Task: estimate the HSE06 result for orthorhombic SrPbHf2O6 [Pmn21, #31].
Answer: theoretical E_g^dir 4.85 eV and bandgap calculated with spin–orbit coupling (SOC) 4.18 eV

Task: estimate the HSE06 result for orthorhombic LiAlB4C4 [Cmce, #64].
Answer: theoretical E_g^dir 1.86 eV

Q: What does HSE06 give for orthorhombic Ra2TiO4 [Pnma, #62]?
A: The theoretical E_g^dir is 5.38 eV, the mass density is 7.08 g/cm3 and the energy relative to the most stable decomposition products is 6 meV atom⁻¹.

Q: What does r²SCAN+U give for tetragonal HgMnF4 [I41md, #109]?
A: The theoretical E_g^dir is 1.03 eV.

Task: estimate the HSE06 result for monoclinic Cr2Ge3O10 [Cm, #8].
Answer: theoretical E_g^dir 1.61 eV

Task: estimate the r²SCAN+U result for FeTiO3 [P-1].
Answer: theoretical E_g^dir 2.06 eV

Q: What does r²SCANh give for orthorhombic barium titanium trisulfide [Cmc21, #36]?
A: The theoretical E_g^dir is 0.77 eV, the bandgap calculated with spin–orbit coupling (SOC) is 0.77 eV, the mass density is 4.00 g/cm3 and the energy relative to the most stable decomposition products is -9 meV atom⁻¹.
In experiments on BaTiS3 (hexagonal room-temperature phase, P63cm), the band gap is 0.3 eV (300 K, scanning tunnelling spectroscopy). In experiments on BaTiS3 (quasi-1D hexagonal, P63cm), the band gap is 0.28 eV (optical absorption).

Task: estimate the r²SCAN+U result for orthorhombic MnFeF5 [Immm, #71].
Answer: theoretical E_g^dir 2.15 eV

Q: What does r²SCAN0 give for monoclinic sodium aluminum hexafluoride [P21/c, #14]?
A: The theoretical E_g^dir is 10.89 eV, the mass density is 3.08 g/cm3 and the energy relative to the most stable decomposition products is -35 meV atom⁻¹.
Experiment gives Na3AlF6 (P21/c) a density of 2.97 g/cm³ (cryolite, 298 K).

Task: estimate the r²SCAN+rVV10 result for AgCuSF6 [P1].
Answer: theoretical E_g^dir 0.08 eV

Task: estimate the r²SCAN+U result for orthorhombic manganese(IV) oxide [Pbcn, #60].
Answer: theoretical E_g^dir 1.41 eV
Experiment gives MnO2 (β, P42/mnm) a band gap of 0.26 eV.

Q: What does HSE06 give for monoclinic Li4ZrO3(O2) [C2/m, #12]?
A: The theoretical E_g^dir is 4.89 eV.

Q: What does r²SCAN+U give for hexagonal MnHfO3 [P63cm, #185]?
A: The theoretical E_g^dir is 2.91 eV.

Q: What does r²SCAN+U+rVV10 give for Cu2Hg2SnO5 [P-1]?
A: The theoretical E_g^dir is 0.20 eV.

Task: estimate the r²SCAN+rVV10 result for orthorhombic Sb2SiS6 [Pnn2, #34].
Answer: theoretical E_g^dir 2.04 eV

Task: estimate the HSE06 result for tetragonal Bi3O2SeSCl [I4mm, #107].
Answer: theoretical E_g^dir 1.32 eV

Q: What does HSE06 give for tetragonal Cu2MgZrS4 [I-4, #82]?
A: The theoretical E_g^dir is 2.85 eV.

Q: What does HSE06 give for rhombohedral sodium metaniobate [R3c, #161]?
A: The theoretical E_g^dir is 4.30 eV.
When NaNbO3 (Pbcm) is measured, the smallest direct gap is 4.45 eV (295 K, spectroscopic ellipsometry).

Q: What does r²SCAN+rVV10 give for trigonal ScIn3S6 [P3m1, #156]?
A: The theoretical E_g^dir is 1.32 eV.

Q: What does HSE06 give for trigonal Cr2UO6 [P-31m, #162]?
A: The theoretical E_g^dir is 2.74 eV.

Q: What does HSE06 give for 2H-tungsten(IV) selenide?
A: The theoretical E_g^dir is 1.94 eV.
When it is measured, the smallest direct gap is 1.69 eV (as the energy of the A exciton, extrapolated to 0 K, by reflectance contrast spectroscopy, on a flake 20 nm thick).

Task: estimate the HSE06 result for orthorhombic SrLaTiMoO6 [Pmmm, #47].
Answer: theoretical E_g^dir 1.54 eV

Q: What does HSE06 give for triclinic Y2Zr5O10N2 [P-1, #2]?
A: The theoretical E_g^dir is 4.40 eV and the bandgap calculated with spin–orbit coupling (SOC) is 4.26 eV.

Q: What does r2SCAN give for BiGaO3 [Amm2]?
A: The theoretical E_g^dir is 3.48 eV.